Calculated properties

Within PBEsol, Cs2AgBiIBr5 (I4mm) is found to have a cell volume per atom of 36.2 A^3/atom.
GeSi3 (R-3) was studied in PBE, where its cell volume per atom equals 19.0 A^3/atom.
In2Ga2As3Sb (Amm2) was studied in r²SCAN, where its cell volume per atom equals 27.1 A^3/atom.
TlGaSeTe (P-3m1) was studied in PBE+D3(BJ), where its cell volume per atom equals 29.8 A^3/atom.
Within PBEsol, IrSbTe (Pca2_1) is found to have a cell volume per atom of 21.9 A^3/atom.
Within PBE, CoNiGe2 (Pmn2_1) is found to have a cell volume per atom of 13.5 A^3/atom.
ZrPdSn (F-43m) was studied in r²SCAN, where its cell volume per atom equals 21.5 A^3/atom. In experiments on it, the volume is 21.05 Å³/atom (diffraction).
BeZn2S2Se (P3m1) was studied in PET-OMat-S (machine-learned potential), where its cell volume per atom equals 19.4 A^3/atom.
Within AM05, SiGe (Pmma) is found to have a cell volume per atom of 21.5 A^3/atom.
Re (P6_3/mmc) was studied in SevenNet-0 (machine-learned potential), where its cell volume per atom equals 15.1 A^3/atom.
Within MACE-MPA-0 (machine-learned potential), LuSi2TaO8 (I-4m2) is found to have a cell volume per atom of 11.1 A^3/atom.
Within LDA, Fe4Co6MnNi5 (Fmmm) (remark: doubtful) is found to have a cell volume per atom of 10.1 A^3/atom.
Within PBEsol, Ge4TeS3 (R3m) is found to have a cell volume per atom of 22.7 A^3/atom.
Within PET-OMAD-S (machine-learned potential), HfZr2Ta3N6 (P-62m) is found to have a cell volume per atom of 11.0 A^3/atom.
Within PBE, Na2CuO2 (Immm) is found to have a cell volume per atom of 13.5 A^3/atom.
Within SevenNet-0 (machine-learned potential), Mo6IrNi (Pm-3) is found to have a cell volume per atom of 15.4 A^3/atom.
NiCuAl2 (P4/mmm) was studied in MACE-MPA-0 (machine-learned potential), where its cell volume per atom equals 12.5 A^3/atom.
Within PBE, In3Sb2P (I-4m2) is found to have a cell volume per atom of 33.0 A^3/atom.
ZrTiO4 (P2_1/m) was studied in CHGNet 0.3.0 (machine-learned potential), where its cell volume per atom equals 18.7 A^3/atom.
MoReS2Se2 (Cm) was studied in PBE+D3(BJ), where its cell volume per atom equals 18.3 A^3/atom.
Ga4AlP2As3 (Cm) was studied in GFN1-xTB (tight binding), where its cell volume per atom equals 22.9 A^3/atom.
In2GaSb2As (Imm2) was studied in PET-OMAD-S (machine-learned potential), where its cell volume per atom equals 30.3 A^3/atom.
TiO2 (Pnma) was studied in Buckingham (force field), where its cell volume per atom equals 17.1 A^3/atom. Measurements on TiO2 (P42/mnm) find a volume of 10.40 Å³/atom (diffraction).
Ti2HfCN2 (Immm) was studied in PBE, where its cell volume per atom equals 10.6 A^3/atom.